Simulation summary

GaMg6LiO8 [P4/mmm], Au-for-Mg substitution (site 2 of 3), substitution level 1/12; DFT-r2SCAN; total spin moment ms of the cell: 1 Bohr magnetons; largest single-site spin moment (m_max): 0.511 Bohr magnetons
NiPd2IrGe2(001) slab [P-4m2], 12.7 Å thin film; PET-OMat-S (machine-learned potential); surface energy γ: 1.08 J m⁻²
α-Sn [Fd-3m], (001) surface, 19.9 Å film, hydrogen-capped; DFT-PBE; distance between the slab's top and bottom atomic planes, not counting H: 18.14 Å; d_min (non-H atoms only): 2.849 Å
Al3Cu4AgPt2(010) slab [Cm], 8.4 Å thin film; DFT-PBE; surface energy γ: 1.16 J m⁻²
SnGeS2Se2 [C2/m], sheet, 2 monolayers; DFT (LDA); energy of cleavage: 0.19 J m⁻²
HfNbC2 [P4/mmm], Ti substituting for Hf, 1 in 8; r2SCAN+SOC; electronic density of states near the Fermi level (within about 0.4 eV): 0.258 states/eV per atom
HfTa2Si6 [C222]; DFT-PBEsol; electronic density of states near the Fermi level (within about 0.4 eV): 0.242 states/eV per atom
Mo [Im-3m], (111) surface, 5.4 Å film; DFT-PBEsol; vacuum work function: 4.10 eV; vs lab value: work function = 4.37 eV (single crystal, (111) face, recommended from several methods)
V2Ta [I4_1/amd], Hf-for-vanadium substitution, 25% Hf-doped, under -1.5% (001) epitaxial strain; DFT-r2SCAN (remark: doubtful: the average over energy may be far from the value at the Fermi level itself, and can even change the other way); electronic density of states near the Fermi level (within about 0.4 eV): 1.090 states/eV per atom
HfZrSeS3O2, As substituting for O (next to 1 S) in a sheet, under -2% of biaxial strain in its plane, 25% As; DFT-HSE06 (remark: doubtful); vacuum work function: 5.28 eV
α-germanium monoselenide; DFT (LDA); mean atomic volume: 21.7 Å³ per atom; vs lab value: volume = 22.57 Å³/atom (diffraction)
Mo3Se5S, sheet; HSE06@PBE (remark: doubtful); electron affinity (EA): 3.64 eV